DFT results

GaAl6N7 (R3m), -3% biaxial strain in the (0001) plane
functional: LDA
effective mass of electrons: 0.37 mₑ

GaN (gallium nitride), under biaxial strain of +2% in the (0001) plane
functional: LDA
effective mass of electrons: 0.16 mₑ
experiment: unstrained GaN (wurtzite, P63mc): electron mass 0.23 m_e (infrared spectroscopy)

SiO2 (Ima2), +1% biaxial strain in the (001) plane
functional: revPBE+D3
remark: doubtful: it relaxed to a cell whose proportions differ from the given one's by over 8%
effective mass of electrons: 1.20 mₑ
experiment: SiO2 (amorphous): electron mass 0.5 m_e (film, tunnelling effective mass, thermally grown thin oxide, Fowler-Nordheim tunnelling)

cubic BaKNbO6Sn (F-43m)
functional: PBEsol
effective mass of electrons: 0.37 mₑ

antifluorite sodium selenide, under biaxial strain of +1% in the (110) plane
functional: GLLB-SC
effective mass of electrons: 0.31 mₑ

HfPtS2Se2, two-dimensional structure
functional: SCAN
effective mass of electrons: 0.40 mₑ

SrAl2TiO6 (R32)
functional: r2SCAN
effective mass of electrons: 1.51 mₑ

orthorhombic Br2CsIPb (Amm2)
functional: r2SCAN
effective mass of electrons: 0.19 mₑ

cubic cesium lead bromide (Pm-3m), under biaxial strain of +0.75% in the (001) plane
functional: AM05
effective mass of electrons: 0.21 mₑ

orthorhombic ordered Ga0.5Al0.5As (Pmn2_1)
functional: PBEsol
effective mass of electrons: 0.07 mₑ

SnSi5C6 (P3m1), -2.4% biaxial strain in the (0001) plane
functional: PBE
effective mass of electrons: 0.58 mₑ

orthorhombic F6LiMg2Na (Amm2), at 5 gigapascals
functional: LDA
effective mass of electrons: 0.57 mₑ

RbPbI2Br (Pmmm), at 8 GPa
functional: PBE+D3(BJ)
effective mass of electrons: 0.21 mₑ

monoclinic LaScO3 (lanthanum scandate) (C2/m), at 9 gigapascals
functional: LDA
remark: doubtful
effective mass of electrons: 1.29 mₑ

monoclinic C2N2S2Sr (C2/c)
functional: GLLB-SC
remark: doubtful
effective mass of electrons: 1.98 mₑ

rhombohedral MgO6Sn2Zn (R3)
functional: PBE
effective mass of electrons: 0.21 mₑ

pyrite-type AlHO2
functional: SCAN
effective mass of electrons: 0.38 mₑ

MoO3 (molybdenum(VI) oxide), two-dimensional structure, biaxially strained in plane by +1.5%
functional: PBE
effective mass of electrons: 0.82 mₑ

orthorhombic GeSSeSn (Pmc2_1), under biaxial strain of +2% in the (001) plane
functional: rev-vdW-DF2
effective mass of electrons: 0.28 mₑ

orthorhombic NbO6ScSr2 (Pmm2)
functional: rSCAN
effective mass of electrons: 0.98 mₑ

ZnTe (F-43m), +1.2% biaxial strain in the (001) plane
functional: PBE
effective mass of electrons: 0.07 mₑ
experiment: unstrained ZnTe (cubic, F-43m): electron mass 0.122 m_e

tetragonal CdGe2MgP4 (I-4), under biaxial strain of -1.2% in the (001) plane
functional: PBEsol
remark: doubtful
effective mass of electrons: 0.16 mₑ

w-BN (P63mc), -0.8% biaxial strain in the (11-20) plane
functional: PBEsol
effective mass of electrons: 0.41 mₑ

anti-CdCl2-type Cs2O (R-3m), -2.25% biaxial strain in the (0001) plane
functional: revPBE+D3(BJ)
effective mass of electrons: 0.36 mₑ

B3Al3N4P2 (Cm)
functional: vdW-DF-C09
effective mass of electrons: 0.77 mₑ

Ba2TiSnO6 (P4/mmm), -1% biaxial strain in the (001) plane
functional: PBE
effective mass of electrons: 0.29 mₑ

tetragonal ordered Zr0.75Hf0.25O2 (P-4m2), ε_biax = +2% in the (001) plane, all other strains zero
functional: PBEsol
effective mass of electrons: 0.79 mₑ

monoclinic InN6Sc2Y3 (Pm), sheared by +5.4% between the [100] and [010] axes
functional: PBEsol
effective mass of electrons: 0.25 mₑ

Y2InGaO6 (P-6m2), +0.5% biaxial strain in the (10-10) plane
functional: PBEsol
effective mass of electrons: 0.37 mₑ

cubic ordered Mg0.75Cd0.25O (Pm-3m)
functional: r2SCAN
effective mass of electrons: 0.28 mₑ

La3Ti2N3O4 (I-4m2)
functional: PBE
effective mass of electrons: 0.47 mₑ

LaNbO4 (P-4m2), on the lattice of YNbO4
functional: LDA
effective mass of electrons: 0.76 mₑ